{"formula": "BaSrMgH₆", "sg": "P3m1", "xc": "HSE06", "cell volume per atom [A^3/atom]": 13.1}
{"formula": "Hg₂Pt₂Ga", "sg": "Immm", "xc": "r²SCAN", "cell volume per atom [A^3/atom]": 18.9}
{"formula": "SnO₂", "sg": "I4̄2d", "xc": "MACE-MPA-0 (machine-learned potential)", "cell volume per atom [A^3/atom]": 22.9, "experiment": "SnO2 (P42/mnm): volume = 11.92 Å³/atom (diffraction)"}
{"formula": "Ta4TiSSe9", "sg": "R3m", "xc": "r²SCAN+rVV10", "cell volume per atom [A^3/atom]": 22.0}
{"formula": "Ga3Se2S", "sg": "P3m1", "case": "at 4 GPa", "xc": "HSE06+D3", "cell volume per atom [A^3/atom]": 21.5}
{"formula": "Re₃Se₂Te₄", "sg": "P6̄m2", "xc": "r²SCAN+rVV10", "cell volume per atom [A^3/atom]": 24.9}
{"formula": "Li₅Ge", "sg": "R32", "xc": "r²SCAN", "cell volume per atom [A^3/atom]": 16.0}
{"formula": "CaPdSb", "sg": "P6₃/mmc", "xc": "r²SCAN+SOC", "cell volume per atom [A^3/atom]": 24.5}
{"formula": "Al₂SSe₂", "sg": "Immm", "xc": "PBEsol", "cell volume per atom [A^3/atom]": 19.6}
{"formula": "Cs₃NbO₄", "sg": "Imm2", "case": "(001)-plane biaxial strain: -0.75%", "xc": "PET-OMAD-S (machine-learned potential)", "cell volume per atom [A^3/atom]": 25.3}
{"formula": "WIn₂OF₅", "sg": "I4mm", "case": "under 12 GPa pressure", "xc": "optPBE-vdW", "cell volume per atom [A^3/atom]": 14.1}
{"formula": "C16H11IO", "sg": "P1", "xc": "r²SCAN+D3(BJ)", "cell volume per atom [A^3/atom]": 10.9}
{"formula": "CaCdZnSi₂", "sg": "I4̄m2", "xc": "r²SCAN", "cell volume per atom [A^3/atom]": 19.8}
{"formula": "FeCo₃Ni₄", "sg": "Immm", "case": "(100)-plane biaxial strain: +1.6%", "xc": "r²SCAN", "cell volume per atom [A^3/atom]": 10.9}
{"formula": "BaVF₆", "sg": "R3̄", "xc": "PBEsol", "cell volume per atom [A^3/atom]": 13.8}
{"formula": "N", "sg": "P1̄", "xc": "rev-vdW-DF2", "cell volume per atom [A^3/atom]": 20.4}
{"formula": "CuSbSeTe", "sg": "R3̄m", "xc": "rev-vdW-DF2", "cell volume per atom [A^3/atom]": 25.8}
{"formula": "Ca₃SiO", "sg": "Imma", "case": "-1% uniaxial deformation along [010]", "xc": "SOGGA", "cell volume per atom [A^3/atom]": 20.1, "experiment": "unstrained Ca3SiO (Pnma): volume = 20.98 Å³/atom (diffraction)"}
{"formula": "PbCd₄SSe₄", "sg": "R3m", "xc": "PBEsol", "cell volume per atom [A^3/atom]": 22.9}
{"formula": "Ta₅WCr₄", "sg": "P4/mmm", "xc": "HISS", "cell volume per atom [A^3/atom]": 15.0}
{"formula": "CoPt₇", "sg": "Fm3̄m", "case": "(001)-plane biaxial strain: -1%", "xc": "HSE06", "remark": "doubtful", "cell volume per atom [A^3/atom]": 14.8}
{"formula": "Co5PtPdNi3", "sg": "Amm2", "xc": "r²SCAN", "cell volume per atom [A^3/atom]": 11.7}
{"formula": "Rb₂TeO₂F₄", "sg": "I4/m", "case": "-0.75% uniaxial deformation along [100]", "xc": "PBEsol", "cell volume per atom [A^3/atom]": 19.1}
{"formula": "Ge₄SPoTe₂", "sg": "Fmm2", "case": "(001)-plane biaxial strain: +0.8%", "xc": "PBEsol", "cell volume per atom [A^3/atom]": 25.8}